Simulation summary

compound, space group, case, theory, result, experimental value
fergusonite lanthanum orthoniobate, -, -, r2SCAN, bulk modulus 102 GPa, bulk modulus 111 GPa (high-pressure study to 3.3 GPa)
ruthenium tetracarbonyl, Ibam, -, r²SCAN+rVV10, volumetric mass density 2.61 g/cm^3; energy relative to competing phases 230 meV per atom; cohesive energy Ec 6.13 eV/atom, -
β-calcium orthosilicate, -, -, "an estimate of Eu²⁺'s light (r²SCAN+U ΔSCF and a learned potential's force constants, scaled to measurement)", "estimated Eem(Eu²⁺, 5d → 4f) 1.83 eV", -
In3Te2, R-3m, (01-15) surface, r2SCAN, E_vac − EF 4.33 eV, -
Ir5La8Sr, C2/m, -, r2SCAN, bulk modulus 40 GPa, -
BaPtAl6, Imm2, -, r2SCAN, ΔHf -0.48 eV/atom, -
Fe2Re3Si3, P63/mcm, -, r2SCAN, volumetric mass density 12.65 g/cm^3; energy relative to competing phases -24 meV per atom; cohesive energy Ec 5.99 eV/atom; total DOS at the Fermi energy 0.47 per eV per atom, -
scheelite-type sodium lanthanum double tungstate, I-4, -, HSE06+D3, ΔHf -2.55 eV/atom, -
Ag3Mg4Rh, P4/mmm, -, r2SCAN, bulk modulus 81 GPa, -
As16S17, P1, Na in an interstitial position (Na_i), the study of a defect in DD-RSH-CAM (on r²SCAN+rVV10's structures), depth of the defect donor level below the conduction band edge (DD-RSH-CAM functional) 0.73 eV; EA − E_VBM of the defect (DD-RSH-CAM) 2.29 eV; deepest defect level from the nearest band edge (DD-RSH-CAM) 0.73 eV, -
ordered CdGeAs1.5P0.5, C2, -, r²SCAN+rVV10, elastic shear modulus 33 GPa; modulus of elasticity 84 GPa, -
Ag2CdGeS3Te, Cm, -, HSE06, calculated minimum direct band gap 1.19 eV, -